First-principles data

Task: estimate the LDA (VWN) result for NaBaZrTaO6 in F-43m (remark: doubtful).
Answer: harmonic mean of the directional hole effective masses 1.466 m_e

Task: estimate the DFT (PBEsol) result for Ba3GeSe4 in Pm-3m, No. 221.
Answer: harmonic mean of the directional hole effective masses 0.451 m_e, modulus of rigidity (Hill average) 22.25 GPa, Hill-averaged Young's modulus 56.83 GPa, C11 101.6 GPa and C12 12.98 GPa

Q: What does DFT-LDA give for MgCdSn2O4 in P4mm (remark: doubtful)?
A: The harmonic mean of the directional hole effective masses is 1.477 m_e.

Q: What does DFT (PBEsol) give for an isolated sheet of WMoO6?
A: The harmonic mean of the directional hole effective masses is 1.183 m_e.

Q: What does DFT (PBEsol) give for PbSiS4 in I-4, No. 82?
A: The harmonic mean of the directional hole effective masses is 0.615 m_e.

Task: estimate the PBEsol+U result for KBiHf2O6 in C2/m, No. 12.
Answer: harmonic mean of the directional hole effective masses 0.690 m_e

Q: What does DFT (PBE) give for SrPbTi2O6 in P4/mmm, No. 123 (under biaxial strain of -1% in the (001) plane) (remark: doubtful)?
A: The harmonic mean of the directional hole effective masses is 1.468 m_e.

Q: What does DFT (PBE) give for LiBiO3 in R-3c (remark: doubtful)?
A: The harmonic mean of the directional hole effective masses is 2.927 m_e.

Q: What does r²SCAN+rVV10 give for Ca2BiTaO6 in Pmm2 (remark: doubtful)?
A: The harmonic mean of the directional hole effective masses is 1.209 m_e.

Q: What does DFT (PBE) give for Sb2FeGaO6 in R3, No. 146 (remark: doubtful)?
A: The harmonic mean of the directional hole effective masses is 2.112 m_e.

Q: What does WC give for K2NaCl3 in I4/mmm?
A: The harmonic mean of the directional hole effective masses is 1.926 m_e.

Q: What does GLLB-SC give for MgCdS2 in R-3m (-2.4% uniaxial strain along [11-20], other dimensions held)?
A: The harmonic mean of the directional hole effective masses is 0.806 m_e.

Q: What does DFT (PBE) give for GaAlN2 in Pmc2_1, No. 26?
A: The harmonic mean of the directional hole effective masses is 0.593 m_e.

Task: estimate the DFT (PBE) result for Li2AgCl3 in Immm, No. 71 (under biaxial strain of +2.4% in the (100) plane) (remark: doubtful).
Answer: harmonic mean of the directional hole effective masses 1.333 m_e

Task: estimate the DFT (PBE) result for HfMoO5 in C2, No. 5 (remark: doubtful).
Answer: harmonic mean of the directional hole effective masses 2.916 m_e

Task: estimate the r2SCAN meta-GGA result for Ga2PAs in P3m1 (+4.5% shear strain between [11-20] and [1-100]).
Answer: harmonic mean of the directional hole effective masses 0.203 m_e, E_strain 7.261 meV per atom and shear stress σs 2.390 GPa

Task: estimate the mBJ result for WMoS2Se2 in Cm, No. 8 (uniaxially strained by +3.6% along [001], zero transverse strain).
Answer: harmonic mean of the directional hole effective masses 0.709 m_e

Task: estimate the SCAN result for SiO2 in Pna2_1, No. 33 (under biaxial strain of +3% in the (001) plane, other dimensions fixed) (remark: doubtful).
Answer: harmonic mean of the directional hole effective masses 1.769 m_e

Task: estimate the DFT (PBE) result for Sc3SbSe3Te3 in Cm, No. 8 (remark: doubtful).
Answer: harmonic mean of the directional hole effective masses 0.370 m_e

Q: What does PW91 give for LaCuOS in P4/nmm, No. 129 (under biaxial strain of +1.5% in the (110) plane, other dimensions fixed)?
A: The harmonic mean of the directional hole effective masses is 0.871 m_e.

Q: What does r2SCAN meta-GGA give for Ga4Br7 in R-3m, No. 166?
A: The harmonic mean of the directional hole effective masses is 2.473 m_e.

Q: What does mBJ give for Cs2LiIrC6N6 in Fm-3m (+3.6% biaxial strain in the (001) plane, other dimensions held) (remark: doubtful)?
A: The harmonic mean of the directional hole effective masses is 2.734 m_e.

Task: estimate the PW91 result for YScAlN3 in C2/c, No. 15.
Answer: harmonic mean of the directional hole effective masses 0.380 m_e

Q: What does DFT-LDA give for Mn2SnMoO7 in Cm, No. 8 (under biaxial strain of -1% in the (001) plane) (remark: doubtful: the gap is so narrow that the bands may be inverted)?
A: The harmonic mean of the directional hole effective masses is 1.565 m_e.

Q: What does DFT (PBEsol) give for tetragonal WO3 in P4/nmm, No. 129 (under biaxial strain of -3% in the (001) plane, other dimensions fixed) (remark: doubtful)?
A: The harmonic mean of the directional hole effective masses is 1.556 m_e and the E_strain is 45.84 meV per atom.

Q: What does r2SCAN meta-GGA give for C in Fd-3m (-1% biaxial strain in the (001) plane)?
A: The harmonic mean of the directional hole effective masses is 0.318 m_e, the E_strain is 4.328 meV per atom and the half-trace of the in-plane stress tensor (compression negative) is -12.53 GPa.
Measurements on unstrained C (diamond, Fd-3m) find a hole mass of 1.1 m_e (300 K).

Q: What does TPSS give for perovskite RbMnF3 in Pm-3m (remark: doubtful)?
A: The harmonic mean of the directional hole effective masses is 3.140 m_e.

Task: estimate the r2SCAN meta-GGA result for CdZnTe2 in P3m1, No. 156.
Answer: harmonic mean of the directional hole effective masses 0.250 m_e

Q: What does GLLB-SC give for SnSiC2 in P3m1?
A: The harmonic mean of the directional hole effective masses is 0.451 m_e.

Task: estimate the DFT-LDA result for MgPbSe2 in R3m, No. 160 (remark: doubtful).
Answer: harmonic mean of the directional hole effective masses 0.567 m_e

Q: What does GLLB-SC give for orthorhombic GeS (uniaxial [001] strain of -1%) (remark: doubtful: the k-points may have missed a band edge, or a crossing of bands)?
A: The harmonic mean of the directional hole effective masses is 0.564 m_e.
When unstrained GeS (orthorhombic layered, Pnma) is measured, the hole mass is 2.44 m_e (along c, 77 K, ARPES).

Task: estimate the r²SCAN+D4 result for zinc blende GaN in F-43m, No. 216.
Answer: harmonic mean of the directional hole effective masses 0.383 m_e
Experiment gives GaN (hexagonal, P63mc) a hole mass of 0.8 m_e (300 K).